First-principles data

At the r²SCAN level, Rb2CuAuC4 [Pmmm] shows an average volume per atom of 25.8 Å^3/atom.
At the vdW-DF3-opt2 level, Ge3Sn2Se4Te [R3m] (remark: doubtful: it includes the strain energy of another functional's geometry) shows a heat of formation of -0.30 eV atom⁻¹.
At the HSE level, La4O (lanthanum oxide) [Pm-3m] ((110) biaxial strain, ε∥ = -2.4%, ε⊥ = 0) shows an electronic DOS in a window of about ±0.2 eV centered on the Fermi energy of 0.935 states/eV per atom, a strain energy per atom of 11.96 meV per atom and a mean in-plane normal stress in the tension-positive convention of -2.925 GPa.
At the r²SCAN level, Si2O3 [P21/c] shows an average volume per atom of 11.8 Å^3/atom.
According to r²SCAN, YScB4 (yttrium scandium boride) [Pmmm] ((1+1) SL) has an electronic DOS in a window of about ±0.4 eV centered on the Fermi energy of 0.292 states/eV per atom, an isotropically averaged Drude plasma energy of 4.857 eV and a direction-averaged resistivity scaling figure of merit (ρ0λ) of 12.57 10⁻¹⁶ Ω m².
At the r²SCAN level, Al5P3Bi2 [R3m] shows an electronic DOS in a window of about ±0.2 eV centered on the Fermi energy of 0.066 states/eV per atom.
At the r²SCAN level, the Ni-Cu-Al compound NiCuAl2 [P4/mmm] (constrained to the NiPtAl2 lattice) shows a wavenumber of the lowest-lying optical phonon at the Brillouin zone centre (negative if imaginary) of 122.7 cm-1.
At the GGA-PBEsol level, TiAs2O6F2 [P-3m1] shows a calculated direct band gap of 2.410 eV.
According to HSE, TiVCu2Ge4 (titanium vanadium copper germanide) [P4mm] has a calculated energy band gap of 0.00 eV.
At the r²SCAN level, Ti4TaCu3 [P4/mmm] shows an a of 2.825 Å, a unit cell dimension c of 15.11 Å, a volumetric mass density of 7.756 g/cm^3 and a mean NN distance of 2.702 Å.
At the GGA-PBEsol level, TaNb3N4 [Cm] shows a maximum phonon frequency at Γ (simulation cell) of 610.4 cm-1.
According to PET-OMat-S (machine-learned potential), paramontroseite VO2 [Pnma] (+5.4% shear strain between [001] and [100]) (remark: doubtful: it relaxed to a cell whose proportions differ from the given one's by over 8%) has a wavenumber of the lowest-lying optical phonon at the Brillouin zone centre (negative if imaginary) of 72.24 cm-1.
At the GGA-PBEsol level, Sr2ZnO3 (strontium zinc oxide) [Immm] shows a wavenumber of the lowest-lying optical phonon at the Brillouin zone centre (negative if imaginary) of -93.73 cm-1.
According to optB88-vdW, Sr2SnPbSi (strontium tin lead silicide) [Pm] (ε_biax = +1.2% in the (010) plane) has an electronic DOS in a window of about ±0.2 eV centered on the Fermi energy of 0.506 states/eV per atom, a strain energy per atom of 2.172 meV per atom and a mean in-plane normal stress in the tension-positive convention of 0.707 GPa.
At the r2SCAN+D3(BJ) level, C2CdN2S2 [P2_1/c] shows an average Cd-site bond length (2 nearest neighbors) of 2.300 Å.
At the r²SCAN level, Ti6Zn2AlIn3 [I4mm] shows an a of 4.117 Å, a unit cell dimension c of 24.37 Å, a volumetric mass density of 6.348 g/cm^3 and a mean NN distance of 2.822 Å.
According to OFR2, the Pd-Sn compound Pd5Sn [C2/m] has an electronic DOS in a window of about ±0.2 eV centered on the Fermi energy of 0.709 states/eV per atom.
At the PET-OMat-S+D3(BJ) (machine-learned potential) level, AgPbP [R3m] shows an elastic constant C44 of 1.76 GPa and a Poisson's ratio νH in the Hill approximation of 0.364.
According to PET-OMat-S (machine-learned potential), the Zr-Pd-Ga compound ZrPdGa [P-6m2] has a heat of formation of -0.72 eV atom⁻¹.
At the PET-MAD-S 1.6 (machine-learned potential) level, Sc2Sr3O5S [P4/mmm] (ε_biax = +2.25% in the (001) plane) shows a strain energy per atom of 11.48 meV per atom and a mean in-plane normal stress in the tension-positive convention of 4.991 GPa.
At the AM05 level, GeO2 (germanium oxide) [Ama2] shows a calculated direct band gap of 3.922 eV. Experimentally, GeO2 (rutile, P42/mnm) has a band gap of 4.6 eV (single crystal, spectroscopic ellipsometry).
According to LDA, Li2H4O2BrI [Pmm2] (uniaxial strain ∥ [001]: -0.5%) (remark: without LO-TO splitting) has a highest optical phonon frequency at Γ of 3300 cm-1.
According to SevenNet-0 (machine-learned potential), InGeSbI6 [P312] has an elastic constant C44 of 5.12 GPa, a Poisson's ratio νH in the Hill approximation of 0.299, a longitudinal sound velocity vl (polycrystalline) of 1.919 km s⁻¹, a shear sound speed (polycrystalline) of 1.028 km s⁻¹ and a θD^el of 96.10 K.
According to GAM, HgTa2O6 (mercury tantalum oxide) [Imm2] (remark: doubtful) has a direction-averaged hole mass mh (harmonic mean) of 3.006 m_0.